DFT results

DD-r2SCANH with spin-orbit coupling predicts that Mg8HgZn3Te12 [P1] has a calculated electronic band gap of 2.90 eV.
DFT (r2SCAN) predicts that tetragonal Al2GaMn [I4/mmm, no. 139] has a calculated electronic band gap of 0.00 eV.
r2SCAN+rVV10 gives rhombohedral S3SbSc [R-3m, no. 166] a calculated electronic band gap of 1.36 eV.
hybrid DFT (HSE06) gives monoclinic AuC16Si15 [Cm, no. 8] a calculated electronic band gap of 1.13 eV.
DFT (r2SCAN) predicts that tetragonal Fe2P2Zr [I4/mmm, no. 139] has a calculated electronic band gap of 0.00 eV.
hybrid DFT (HSE06) predicts that triclinic Al8O28PdSi7 [P1, no. 1] has a calculated electronic band gap of 2.24 eV.
hybrid DFT (HSE06) gives rhombohedral GeSc2Te4 [R-3m, no. 166] a calculated electronic band gap of 1.25 eV.
DD-r2SCANH predicts that rhombohedral Al2S3 [R-3c, no. 167] has a calculated electronic band gap of 3.79 eV. When Al2S3 (α, P61) is measured, the band gap is 4.1 eV (300 K).
hybrid DFT (HSE06) predicts that orthorhombic HfMoN2 [Pnma, no. 62] has a calculated electronic band gap of 0.00 eV.
hybrid DFT (HSE06) predicts that Cd2Ga2Se5 [R3m] has a calculated electronic band gap of 0.00 eV.
hybrid DFT (HSE06) predicts that monoclinic AsCaFMgO4 [C2/c, no. 15] has a calculated electronic band gap of 6.32 eV.
HSE06+D3 gives Ag2CdSnTe4 [I-4] (no spin) a calculated electronic band gap of 0.91 eV.
DD-RSH-CAM with spin-orbit coupling predicts that cubic ordered Cd0.25Zn0.75S [P-43m, no. 215] has a calculated electronic band gap of 3.57 eV. Experiment gives Cd0.25Zn0.75S (alloy, P63mc) a band gap of 3.2 eV (film, optical absorption).
DFT (r2SCAN) predicts that trigonal HfMg4N12Ta7 [P-31m, no. 162] has a calculated electronic band gap of 0.00 eV.
DFT (r2SCAN) predicts that tetragonal MoN2Ta2 [I4/mmm, no. 139] has a calculated electronic band gap of 0.00 eV.
HSE06+D3 gives Sb2Te2S [R-3m] a calculated electronic band gap of 0.14 eV.